Task: estimate the HSEsol result for YTaO₄ (#109).
Answer: calculated smallest direct gap 5.055 eV
In experiments on YTaO4 (C2/c), the optical gap is 5.0 eV (single crystal, absorption edge from Tauc plots of polarized transmittance).

Task: estimate the HSE06 result for a (112̄0) slab of ordered NaNbSe₁.₅S₀.₅ (#156) (film thickness 8.7 Å).
Answer: calculated smallest direct gap 1.271 eV

Q: What does HSEsol give for the (100) surface of CdGe2O5 (P-1) (9.7 Å film)?
A: The calculated smallest direct gap is 3.393 eV.

Q: What does r²SCAN give for a (112̄0) slab of Ba₂AuN (#160) (film thickness 6.0 Å)?
A: The calculated smallest direct gap is 0.883 eV.

Task: estimate the HISS result for LuBiO₄ (#13).
Answer: calculated smallest direct gap 2.758 eV

Q: What does SOGGA give for Al2GeSe (I-42d)?
A: The calculated smallest direct gap is 1.223 eV.

Task: estimate the HSE06 result for the (0001) surface of SrCa8Bi6 (R-3) (14.5 Å film).
Answer: calculated smallest direct gap 1.543 eV

Q: What does WC give for a (100) slab of KHS (#63) (film thickness 7.0 Å)?
A: The calculated smallest direct gap is 3.098 eV.

Task: estimate the HSE06 result for Rb₂SrSn₂Se₄ (#12).
Answer: calculated smallest direct gap 1.267 eV

Q: What does HSE12 give for a (010) slab of Cd₃S₂Se (#43) (film thickness 18.8 Å)?
A: The calculated smallest direct gap is 2.452 eV.

Q: What does HISS give for a (100) slab of CsBi₂F₇ (#65) (film thickness 3.6 Å)?
A: The calculated smallest direct gap is 5.803 eV.

Task: estimate the HSE06@PBE result for a (112̄0) slab of ordered Al₀.₅Ga₀.₅N (#156) (film thickness 7.9 Å).
Answer: calculated smallest direct gap 3.382 eV